Simulation summary

Within r²SCAN+U, orthorhombic Ba2MoO4 in Immm, No. 71 is found to have a crystal density of 6.52 g cm⁻³, a ΔE vs. competing phases of 14 meV per atom and an electronic density of states at the Fermi level N(EF) of 0.11 per eV per atom.

rhombohedral Hf3TiN4 in R-3m, No. 166 was studied in Eliashberg theory (on r²SCAN's linear response, with PBEsol's spin-orbit correction), where its coherence length ξ of the defect-free superconductor from r2SCAN, with any correction for spin-orbit interaction equals 47 nm, its λep⟨(ħω)²⟩ in r²SCAN, including any correction for spin–orbit coupling equals 1108 meV² and its α²F-weighted log-average phonon energy from r2SCAN, including any correction for SOC equals 24.8 meV.

In experiments on WS2 (P63/mmc), the band gap is 1.38 eV. hexagonal tungsten disulfide (WS2) in P63/mmc, No. 194 was studied in HSE06+D3, where its theoretical Eg equals 1.29 eV.

In experiments on Ag3Sn (Pmmn), the Young's modulus is 99 GPa (296 K). Within r²SCAN+rVV10, Ag3Sn in I4/mmm is found to have a modulus of rigidity (G) of 24 GPa and a modulus of elasticity of 67 GPa.

Within r²SCAN+rVV10, hexagonal Ba3Ti3O6(BO3)2 in P-62m, No. 189 is found to have a crystal density of 5.04 g cm⁻³, a ΔE vs. competing phases of 22 meV per atom and a cohesive energy Ec of 6.69 eV/atom.

orthorhombic HgBe2Te3 in Fdd2, No. 43 was studied in r2SCAN, where its average volume per atom equals 26.3 Å³ per atom.

Within r²SCAN+rVV10, In3Ir5S12 in Imma is found to have a total magnetic moment per atom of 0.00 μB per atom.

alpha-bismuth triborate in C2, No. 5 (temperature: 300) was studied in HSE06, where its c-axis lattice thermal conductivity at 300 K from the Boltzmann transport equation with HSE06 equals 2.95 W/(m K).

Within r2SCAN, YMnGa in Pnma is found to have a formation energy from the elements of -0.51 eV/atom.

monoclinic BaPbV2O7 in P21/c, No. 14 was studied in r²SCAN+rVV10, where its total magnetic moment per atom equals 0.00 μB per atom.

Within r²SCAN+rVV10, NOF3 in R3m is found to have an average volume per atom of 13.8 Å³ per atom.

rhombohedral bismuth zinc titanate (Bi2ZnTiO6) in R3, No. 146 was studied in HSE06, where its ion-clamped dielectric constant equals 5.39, its frequency of the softest optical mode at the Brillouin-zone center equals 77 cm^-1 and its frequency of the highest optical mode at the Γ point (LO–TO splitting included) equals 717 cm^-1.